AuPd8 [I4/mmm], (100) surface, 8.3 Å film by HSE06 (remark: doubtful: it includes the strain energy of another functional's geometry) -> surface energy 1.53 J/m²
Li4SeO5 [C2/c], (001) surface, 15.5 Å film by TASK -> computed band gap 4.47 eV
indium sulfide (In2S3) [Cm], 2D sheet, 2 layers by HSE06+D3 -> computed smallest direct gap 2.463 eV [experiment: bulk In2S3 (β, tetragonal, spinel type, I41/amd): smallest direct gap 2.03 eV]
BiGaO4 [Cmmm] by PBEsol -> bulk modulus 168 GPa
Fe3Al2 [Fdd2], (100) surface, 6.4 Å film by PBEsol (remark: doubtful: the cells may differ in a second way, such as a distortion that only some of them made, so their differences needn't come from the stated change) -> mean distance to the nearest neighbour 2.398 Å, distance between the film's outermost nuclei 4.749 Å, shortest distance between two atoms 2.338 Å
potassium metathioborate (KBS2) [R-3c], (10-11) surface, 10.7 Å film by HSE06 -> computed band gap 3.53 eV
GaPdZr2 [P4/mmm], Al_{Ga} center, 25% Al by r2SCAN-L -> density of states within about 0.4 eV of the Fermi level 0.780 states/eV per atom
Hf2S3Se [P21/m], neutral V_{S} center (site 2 of 3), 24-atom cell by rVV10 (remark: doubtful) -> net spin moment of the cell 0.497 μB, largest spin moment on one atom 0.032 μB
CdSn4Te5 [I4/m] by r2SCAN (remark: doubtful) -> density of states within about 0.4 eV of the Fermi level 0.132 states/eV per atom
Bi2Ag3CuO8 [P-1] by PBEsol+DMFT -> largest lasting moment of a d shell in the paramagnet 0.000 μB, largest instantaneous moment of a d shell 0.267 μB
ZrHfCl4Br4 [P2] by LDA (remark: doubtful) -> hole mass (harmonic mean over directions) 1.666 m_e
Rh8AgW3 [P1], close pair by vdW-DF3-opt1 -> density of states within about 0.4 eV of the Fermi level 0.723 states/eV per atom
Rh2CaB2 [Fddd] by HSE06 -> density of states within about 0.2 eV of the Fermi level 0.120 states/eV per atom
CaPtGe [Imm2], (100) surface, 8.6 Å film by PBEsol -> density of states within about 0.2 eV of the Fermi level 0.431 states/eV per atom
stannite copper cadmium germanium selenide, Pb_{Ge} center, 1 in 8 by LDA -> computed gap between filled and empty levels 0.000 eV
Rh2Pt2Ca3Ge4 [Immm], neutral V_{Ge} center (3-fold site), 33-atom cell, from the pure elements by r2SCAN -> formation energy 1.81 eV
Al3Pd2Sc3Si [P-62m], (10-10) surface, 12.2 Å film by HSE06 (remark: doubtful: it includes the strain energy of another functional's geometry) -> surface energy 1.59 J/m²
CdZnO2 [Cm] by PBEsol -> bulk modulus 123 GPa
Cd7Se2Te5 [R3m] by HISS -> computed widest gap near the Fermi level 1.440 eV, computed gap between filled and empty levels 1.440 eV [experiment: Cd7Se2Te5 (alloy, F-43m): band gap 1.39 eV (film, 295 K, band-edge)]
Co3Rh2Ru2 [R3m] by PET-OMat-S (machine-learned potential) -> elastic constant C44 101.6 GPa, Poisson's ratio (Hill average) 0.245, longitudinal speed of sound in a polycrystal 5.779 km/s, transverse speed of sound in a polycrystal 3.357 km/s, elastic Debye temperature 473.4 K
Cs2SiH6 [Fm-3m], neutral H_{i} center, 36-atom cell by r2SCAN+D4 -> net spin moment of the cell 1 μB, largest spin moment on one atom 0.100 μB
ScHfGe2Sb2 [Imma] by PBEsol -> formation energy -0.57 eV per atom
LaRhNiSnAs [P4/nmm] by r2SCAN -> lattice constant a 4.322 Å, lattice constant c 10.35 Å
Ti5IrGa2 [I4/mmm], neutral Ir-on-Ga antisite, 32-atom cell by r2SCAN+SOC -> density of states within about 0.4 eV of the Fermi level 0.826 states/eV per atom
LaY3Sn4 [Cm] by PBEsol -> volume 27.7 Å³ per atom
Ir7Sc4Ge6 [Im-3m], La_{Sc} center, 1 in 8 by r2SCAN+SOC -> density of states within about 0.4 eV of the Fermi level 0.386 states/eV per atom
V3C2 [R-3c] by PBEsol (remark: without LO-TO splitting) -> highest zone-center phonon frequency 730 cm⁻¹
HfY2CaAs4 [P2/m], Sc_{Hf} center, 1 in 4 by vdW-DF2 (remark: doubtful: it includes the strain energy of another functional's geometry) -> substitution energy -0.67 eV
Ca8Sr4Ba [C2/m], (001) surface, 16.4 Å film by PBEsol -> work function 2.54 eV
Al4CuIr5 [P4/mmm], (110) surface, 6.3 Å film by r2SCAN -> surface energy 2.37 J/m²
Al2CoHf [P4/mmm], Zr_{Hf} center, 1 in 8 by HSE06 (remark: doubtful) -> spin polarisation near the Fermi level -23.99 %, net spin moment of the cell 8.24 μB
Ga2Te5 [C2/m] by BEEF-vdW -> volume 35.0 Å³ per atom